{"formula": "BaLu2S4", "sg": "P2/m, monoclinic", "xc": "r2SCAN", "static permittivity": 13}
{"formula": "BiThO3(IO3)", "sg": "P2_1/c, monoclinic", "xc": "r2SCAN+D4", "static permittivity": 30}
{"formula": "NaBP2O7", "sg": "Pcca", "xc": "r2SCAN+rVV10", "static permittivity": 4}
{"formula": "Pd2TiTe2", "sg": "P-4m2, tetragonal", "xc": "PBEsol", "static permittivity": 24}
{"formula": "SrGeP2Se6", "sg": "P2_1, monoclinic", "xc": "r2SCAN+rVV10", "static permittivity": 12}
{"formula": "Rb3TaO4", "sg": "Pnma, orthorhombic", "xc": "r2SCAN+rVV10", "static permittivity": 6}
{"formula": "SbSeI", "sg": "Pnma, orthorhombic", "xc": "r2SCAN+rVV10", "static permittivity": 50}
{"formula": "Na4LiMg2AlF12", "sg": "P-1, triclinic", "xc": "r2SCAN", "static permittivity": 7}
{"formula": "ZnSi2O5", "sg": "Cccm", "xc": "r2SCAN", "static permittivity": 5}
{"formula": "LiNbO3-type ZnTiO3", "sg": "R3c", "measured": "ZnTiO3 (ilmenite, R-3): static permittivity 19 (ceramic, microwave, 10 GHz)", "xc": "r2SCAN", "static permittivity": 34}
{"formula": "CuAlCl4", "sg": "I-4, tetragonal", "xc": "r2SCAN", "static permittivity": 4}
{"formula": "monoclinic fergusonite-type HoNbO4", "xc": "r2SCAN", "static permittivity": 19}
{"formula": "pyrite FeS2", "sg": "Pa-3, cubic", "measured": "static permittivity 24.11", "xc": "r2SCAN", "static permittivity": 18}
{"formula": "PbLa2S4", "sg": "I-42d, tetragonal", "xc": "r2SCAN+rVV10", "static permittivity": 44}
{"formula": "Rb2Te3", "sg": "Pnma, orthorhombic", "xc": "r2SCAN", "static permittivity": 11}
{"formula": "TlSbS2", "sg": "C2/c, monoclinic", "measured": "TlSbS2 (P-1): static permittivity 11.891 (300 K)", "xc": "r2SCAN+rVV10", "static permittivity": 64}
{"formula": "TiGeO4", "sg": "I-4m2", "xc": "r2SCAN", "static permittivity": 17}
{"formula": "CuBe2AlTe4", "sg": "I-4, tetragonal", "xc": "r2SCAN+rVV10", "static permittivity": 9}
{"formula": "phenakite-type Li2BeF4", "xc": "r2SCAN+rVV10", "static permittivity": 4}
{"formula": "α-MgSO4", "measured": "MgSO4 (phase not stated): static permittivity 8.2 (293 K, at 500 kHz)", "xc": "r2SCAN+rVV10", "static permittivity": 6}
{"formula": "Mg2ZnAsP", "sg": "P2/m, monoclinic", "xc": "r2SCAN", "static permittivity": 28}
{"formula": "CaGeO3", "sg": "R-3c, rhombohedral", "measured": "CaGeO3 (phase not stated): static permittivity 8.9 (ceramic, at 10 GHz)", "xc": "r2SCAN", "static permittivity": 23}
{"formula": "TbBS3", "sg": "Pna2_1, orthorhombic", "xc": "r2SCAN", "static permittivity": 13}
{"formula": "matlockite-type BaIF", "sg": "P4/nmm, tetragonal", "measured": "static permittivity 8.8", "xc": "r2SCAN", "static permittivity": 9}